Calculated properties

| Compound | Symmetry | System | Theory | Remark | Result | measured |
|---|---|---|---|---|---|---|
| TiSi | Cmmm | - | DFT (PBEsol) | - | min. optical phonon freq. at Γ (imag. as negative) 141.3 1/cm | - |
| In3P2Sb | P3m1 | - | DFT (LDA) | - | unit-cell parameter a 4.267 Å; c-axis length 10.51 Å; mass density 5.293 g/cc; mean nearest-neighbor separation 2.567 Å | - |
| ZrSiS | P4/nmm | - | MACE-MPA-0+D3(BJ) (machine-learned potential) | - | G_H 112.8 GPa; Hill-averaged Young's modulus 274.3 GPa; stiffness matrix element C11 299.8 GPa; stiffness matrix element C12 124.4 GPa; stiffness matrix element C13 83.47 GPa; stiffness matrix element C33 274.8 GPa | - |
| RuRhGa2 | P4/mmm | - | PET-OMat-S (machine-learned potential) | - | G_H 83.65 GPa; Hill-averaged Young's modulus 218.7 GPa; stiffness matrix element C11 298.2 GPa; stiffness matrix element C12 136.8 GPa; stiffness matrix element C13 133.2 GPa; stiffness matrix element C33 301.2 GPa | - |
| Nb3WO8 | C2/m | - | SevenNet-0 (machine-learned potential) | doubtful: it relaxed to a cell whose proportions differ from the given one's by over 8% | bulk modulus K 188 GPa | - |
| GaP | R-3m | +1.2% (0001) biaxial strain | GFN1-xTB (tight binding) | - | E(ε) − E(0) 2.331 meV per atom; mean biaxial stress (tension positive) 1.245 GPa | - |
| Cr3Ti3S | Cm | - | vdW-DF-cx | - | average DOS within approximately ±0.2 eV of the Fermi level 0.728 states/eV per atom | - |
| VAlC2 | R3m | - | DFT (PBE) | - | calculated band gap 0.83 eV | - |
| fluorite-type PtGa2 | Fm-3m | - | DFT (PBEsol) | - | V/N 17.4 Å³/atom | volume 17.21 Å³/atom (diffraction) |
| GaLaO3 | Imma | -0.75% axial strain in the [001] direction | DFT (PBE) | - | longest La–neighbour distance in the first coordination sphere 2.512 Å; mean lateral strain ε_lat 0.238 % | - |
| In2MnBa2O6 | I4/mmm | - | DFT (r2SCAN) | - | net magnetic moment μ 0.39 μB per atom | - |
| Ti2LaKO6 | Amm2 | +3% axial strain in the [100] direction | DFT (PBEsol) | - | longest Ti–neighbour distance in the first coordination sphere 2.080 Å; mean lateral strain ε_lat -0.849 % | - |
| MgGeZn2O4 | P3m1 | - | MACE-MPA-0 (machine-learned potential) | - | ΔE_f -1.67 eV/atom | - |
| Ga3Cr2Hf3 | P6_3/mcm | - | DFT (PBE) | - | unit-cell parameter a 7.754 Å; c-axis length 5.162 Å | - |
| BiCuAg2 | P3m1 | 2.5 GPa | DFT (r2SCAN) | - | V/N 19.4 Å³/atom | - |
| Cs4ZnCl6 | Im-3m | at 1.5 GPa | DFT (PBEsol) | - | total (electronic + ionic) dielectric constant 5.3 | - |
| AlGa7P2As6 | R3 | +1.2% (0001) biaxial strain | PBE+D3(BJ) | - | calculated band gap 0.00 eV | - |
| Bi3Ba5 | P6_3/mcm | -1% axial strain in the [1-100] direction | DFT (PBEsol) | - | V/N 43.4 Å³/atom | - |
| BiSbSTe2 | - | 2D slab | DFT (r2SCAN) | doubtful | valence band maximum below the vacuum level 6.11 eV | - |
| TiO2 | P3_221 | +1.6% (0001) biaxial strain | PW91 | without LO-TO splitting | top zone-centre optical mode 956 1/cm | unstrained TiO2 (rutile, P42/mnm): highest zone-centre phonon 826 cm⁻¹ (Raman-active B2g mode) |
| cubic Y2O3 | Ia-3 | +2.4% biaxial strain in the (001) plane, other dimensions held | DFT (PBEsol) | - | electron effective mass 0.50 m_e | - |
| Nb2TaN3 | Cm | +0.75% axial strain in the [010] direction | DFT (PBEsol) | - | average DOS within approximately ±0.2 eV of the Fermi level 0.090 states/eV per atom; E(ε) − E(0) 0.825 meV per atom; longitudinal stress in uniaxial tension (+) or compression (−) 3.654 GPa | - |
| AlB3N4 | Pmm2 | 4.5 GPa | PBE+D3(BJ) | - | electron effective mass 0.65 m_e | - |
| ZnPbSe2 | P-6m2 | - | DFT (LDA) | - | calculated minimum direct band gap 0.197 eV | - |